First-principles data

Formula, Space group, Case, Functional, Remark, Volume [Å³ per atom], lab value
BiRuAl2S6, "R3, No. 146", under 5 GPa pressure, vdW-DF-cx, -, 18, -
Ba2TiPbO6, Fm-3m, -, MACE-MPA-0 (machine-learned potential), -, 15, -
TaSbI, "P-6m2, No. 187", -, r2SCAN+D3(BJ), -, 26, -
SrCaC2O6, Pmc21, +2.25% biaxial strain in the (001) plane, CHGNet 0.3.0 (machine-learned potential), -, 13, unstrained SrCaC2O6 (Pmc21): volume 12.24 Å³/atom (diffraction)
ZnCdNb2O7, "Imma, No. 74", -, DFT-PBEsol, -, 12, -
LaLi2In, "Fm-3m, No. 225", under 2 GPa pressure, DFT-PBE, -, 22, -
Si2CO6, "C222, No. 21", -, DFT-PBEsol, -, 12, -
NbWS2Se2, P-6m2, +1.5% uniaxial strain along [0001], PBE+D3(BJ), -, 19, -
Hf2ZrS5Se, "P3m1, No. 156", under biaxial strain of -1.5% in the (0001) plane, MACE-MPA-0+D3(BJ) (machine-learned potential), -, 22, -
Zn2SnGeO6, "R3, No. 146", under biaxial strain of -4.5% in the (0001) plane, DFT-PBE, -, 10, -
InGa2Al3N6, "P3m1, No. 156", under biaxial strain of -2.4% in the (10-10) plane, DFT-r2SCAN, -, 11, -
Cu10Hg2Sb4S13, "I-42m, No. 121", -, DFT-PBEsol, -, 19, -
Ni2Ga, "P63/mmc, No. 194", -, revPBE, -, 12, -
CdCo2O3, "C2/m, No. 12", under biaxial strain of +2% in the (001) plane, PET-OMat-S (machine-learned potential), doubtful, 11, -
SnGe2SiO8, "Pmmm, No. 47", uniaxial [010] strain of -2%, DFT-PBE, -, 10, -
AlB5As6, "P-6m2, No. 187", -, revPBE+D3(BJ), -, 18, -